Calculated properties

Within DFT-PBEsol, the (010) surface of AgAlSSe (Cc) (12.5 Å film) is found to have a valence band maximum below the vacuum level of 5.81 eV.
Within PBE+rVV10L, an isolated sheet of BiSbTe₃ is found to have a valence band maximum below the vacuum level of 5.12 eV.
Within DFT (LDA), a sheet of MoSe2 is found to have a valence band maximum below the vacuum level of 5.75 eV.
A (010) slab of indium gallium nitride (InGa₃N₄) (Cm) (8.2 Å film) was studied in r2SCAN+D3(BJ), where its valence band maximum below the vacuum level equals 5.82 eV.
As measured, TiO2 (P42/mnm) has an ionisation energy of 8.2 eV ((110) face). Within DFT-PBEsol, a rutile TiO₂(100) slab (6.9 Å film) is found to have a valence band maximum below the vacuum level of 7.82 eV.
A (010) slab of hafnium titanium oxide (HfTiO₄) (P2₁2₁2) (7.6 Å film) was studied in DFT-PBEsol, where its valence band maximum below the vacuum level equals 6.53 eV.
An isolated sheet of 2H-WTe₂ (2 layers) was studied in HSE06@PBE, where its valence band maximum below the vacuum level equals 4.77 eV.
Within DFT (LDA), an isolated sheet of MoSeTe (Pnma) (3 layers) is found to have a valence band maximum below the vacuum level of 5.12 eV.
Within DFT-PBE, a zinc blende SiGe(110) slab (17.7 Å film, hydrogen-capped) is found to have a valence band maximum below the vacuum level of 4.49 eV.
Within DFT (LDA), an isolated sheet of InGaSSe (R3m) (3 layers) (remark: doubtful) is found to have a valence band maximum below the vacuum level of 5.10 eV.
Within DFT-PBEsol, a Si₂GeSn(11-20) slab (P3m1) (4.1 Å film, hydrogen-capped) is found to have a valence band maximum below the vacuum level of 5.46 eV.
A sheet of Ga2TeSe (Cm) (1 layer) was studied in r2SCAN+D3(BJ) (remark: doubtful), where its valence band maximum below the vacuum level equals 5.53 eV.
A (100) slab of indium gallium aluminum arsenide (InGaAlAs₃) (Imm2) (4.1 Å film) was studied in DFT (LDA), where its valence band maximum below the vacuum level equals 5.27 eV.
Within SCAN, a (010) slab of indium aluminum arsenide (InAl₂As₃) (Imm2) (18.7 Å film) is found to have a valence band maximum below the vacuum level of 5.33 eV.
A (100) slab of cadmium mercury sulfide (CdHg₄S₅) (Imm2) (8.3 Å film) was studied in DFT (r2SCAN), where its valence band maximum below the vacuum level equals 5.88 eV.
Within DFT (LDA), an isolated sheet of SiP is found to have a valence band maximum below the vacuum level of 5.96 eV.
A (11-20) slab of indium aluminum antimonide (In₂AlSb₃) (P3m1) (9.1 Å film) was studied in PBE0@PBE, where its valence band maximum below the vacuum level equals 5.31 eV.
The (11-20) surface of MgZn3O4 (P3m1) (4.9 Å film) was studied in DFT-PBEsol, where its valence band maximum below the vacuum level equals 5.84 eV.
The (11-20) surface of CdHgSSe (R3m) (6.4 Å film) was studied in DFT-PBEsol, where its valence band maximum below the vacuum level equals 5.57 eV.
Within DFT-PBE, a SnGeO₄(001) slab (I4₁/a) (5.4 Å film) is found to have a valence band maximum below the vacuum level of 7.65 eV.
Within DFT-PBE, a zinc blende SnC(110) slab (F-43m) (5.3 Å film, hydrogen-capped) is found to have a valence band maximum below the vacuum level of 4.62 eV.
Within DFT (r2SCAN), the (001) surface of rock-salt MgS (Fm-3m) (7.8 Å film) is found to have a valence band maximum below the vacuum level of 5.80 eV.
When MoTe2 (P63/mmc) is measured, the ionisation energy is 4.9 eV ((0001) face, photoemission). An isolated sheet of 2H-MoTe₂ (1 layer) was studied in DFT (LDA), where its valence band maximum below the vacuum level equals 5.15 eV.
Within DFT-PBEsol, the (010) surface of baddeleyite-type NbNO (P21/c) (10.0 Å film) is found to have a valence band maximum below the vacuum level of 3.11 eV.